First-principles data

Within PET-OMAD-S (machine-learned potential), In$_2$B$_2$N$_3$P (#38) (remark: doubtful: it relaxed to a cell whose proportions differ from the given one's by over 8%) is found to have an E$_{form}$ of 0.15 eV per atom.

Within SevenNet-0 (machine-learned potential), NbPtSSe3 (P3m1) (remark: doubtful: it includes the strain energy of another functional's geometry) is found to have an E$_{form}$ of -0.61 eV per atom.

Within PBE, MgZn3Te4 (Cm) is found to have an E$_{form}$ of -0.55 eV per atom.

Li2BiNbO6 (P4/m) was studied in PBEsol, where its E$_{form}$ equals -1.78 eV per atom.

Within PBE, PrNi$_6$Zn$_6$ (#71) is found to have an E$_{form}$ of -0.28 eV per atom.

SrAg$_4$PSb (#160) was studied in PBE (remark: doubtful: it includes the strain energy of another functional's geometry), where its E$_{form}$ equals -0.26 eV per atom.

Within PBE, Mo$_2$CrC$_2$ (#127) is found to have an E$_{form}$ of 0.20 eV per atom.

Within LDA, InGa2As3 (P3m1) is found to have an E$_{form}$ of -0.26 eV per atom.

HfSiC$_2$ (#156) was studied in optB88-vdW (remark: doubtful: it includes the strain energy of another functional's geometry), where its E$_{form}$ equals -0.24 eV per atom.

Within PBEsol, PtNi (P-3m1) is found to have an E$_{form}$ of 0.06 eV per atom. Experiment gives PtNi (P4/mmm) a formation enthalpy of -19 kJ/mol (298 K, calorimetry).

HfTa3C4 (Pmmm) was studied in PET-OMat-S (machine-learned potential), where its E$_{form}$ equals -0.75 eV per atom.

Within PBEsol, In$_2$GaAs$_3$ (#186) (remark: doubtful: it includes the strain energy of another functional's geometry) is found to have an E$_{form}$ of -0.19 eV per atom.

CsRbCl$_2$ (#164) was studied in PBEsol, where its E$_{form}$ equals -1.97 eV per atom.

ZnSnN$_2$ (#187) was studied in r2SCAN+rVV10, where its E$_{form}$ equals 0.68 eV per atom.

Within PBE+D3(BJ), Mo2V2S7Se (Pm) is found to have an E$_{form}$ of -0.96 eV per atom.

Within SevenNet-0 (machine-learned potential), SrSc$_2$HfO$_6$ (#123) is found to have an E$_{form}$ of -2.88 eV per atom.

InAu$_2$Sb (#187) was studied in revPBE (remark: doubtful: it includes the strain energy of another functional's geometry), where its E$_{form}$ equals -0.16 eV per atom.

Within SevenNet-l3i5 (machine-learned potential), BaCaZr2O6 (Imm2) is found to have an E$_{form}$ of -3.20 eV per atom.

Cd2AsF (P-6m2) was studied in SevenNet-0 (machine-learned potential), where its E$_{form}$ equals -0.79 eV per atom.

Hf$_2$Ti$_2$C$_3$N (#160) was studied in PBEsol, where its E$_{form}$ equals -1.28 eV per atom.

Within PET-OMat-S (machine-learned potential), CuAu-ordered Ga$_2$AsSb (#115) is found to have an E$_{form}$ of -0.21 eV per atom.

Within SevenNet-0 (machine-learned potential), Hf2ZrCN2 (C2) is found to have an E$_{form}$ of -1.55 eV per atom.

TaNb2C3 (C2/m) (C2/m order with 44% unlike pairs) was studied in MS2 (remark: doubtful: it includes the strain energy of another functional's geometry), where its E$_{form}$ equals -0.49 eV per atom.

GeBiSb$_3$Te$_7$ (#156) was studied in rVV10, where its E$_{form}$ equals -0.14 eV per atom.

Pb$_2$BeSn$_2$Te$_5$ (#99) was studied in PBEsol, where its E$_{form}$ equals -0.01 eV per atom.

rutile-type ZrO2 (P42/mnm) was studied in rSCAN (remark: doubtful: it includes the strain energy of another functional's geometry), where its E$_{form}$ equals -3.75 eV per atom. As measured, ZrO2 (phase not stated) has a formation enthalpy of -1100.6 kJ/mol (298 K).

Within PBEsol, Ge3Si3N8 (R3) (remark: doubtful: it includes the strain energy of another functional's geometry) is found to have an E$_{form}$ of -0.64 eV per atom.

Within PBE+U, LiCdNi$_2$F$_7$ (#74) is found to have an E$_{form}$ of -2.50 eV per atom.

Within r2SCAN+rVV10, MgMnSe$_2$ (#115) is found to have an E$_{form}$ of -1.19 eV per atom.

rock-salt ScBi (#225) was studied in revPBE, where its E$_{form}$ equals -0.67 eV per atom.

A 2D sheet of TaSnSe$_2$S$_2$ was studied in PET-OMat-S (machine-learned potential), where its E$_{form}$ equals -0.63 eV per atom.

WVS3Se (P3m1) was studied in PBE+D3(BJ), where its E$_{form}$ equals -0.90 eV per atom.